First-principles data

Calculations on SnAs<sub>2</sub> (space group No. 55) with HSE06 yield a mean atomic volume of 28.6 Å³/atom. With r²SCAN, we obtain for GaPr<sub>4</sub>La<sub>2</sub>Li<sub>2</sub> (space group No. 139) a mean atomic volume of 31.1 Å³/atom. Measurements on Ba3Ti3O12B2 (P-62m) find a volume of 13.03 Å³/atom (diffraction). Calculations on Ba<sub>3</sub>Ti<sub>3</sub>O<sub>12</sub>B<sub>2</sub> (space group No. 189) with r²SCAN+rVV10 yield a mean atomic volume of 12.7 Å³/atom. Calculations on MoWO<sub>6</sub> (space group No. 1) with r²SCAN+U yield a mean atomic volume of 13.3 Å³/atom. With r²SCAN, we obtain for SrGe<sub>3</sub>Si<sub>4</sub> (space group No. 164) a mean atomic volume of 22.4 Å³/atom. Calculations on CaRe6Si4 (space group P-6m2) with r²SCAN yield a mean atomic volume of 14.8 Å³/atom. As measured, Bi2O3 (P-421c) has a volume of 16.91 Å³/atom (diffraction). Calculations on Bi2O3 (space group C2/m) with r²SCANh yield a mean atomic volume of 15.8 Å³/atom. With r²SCAN, we obtain for Zr<sub>3</sub>GaN<sub>2</sub> (space group No. 194) a mean atomic volume of 14.7 Å³/atom.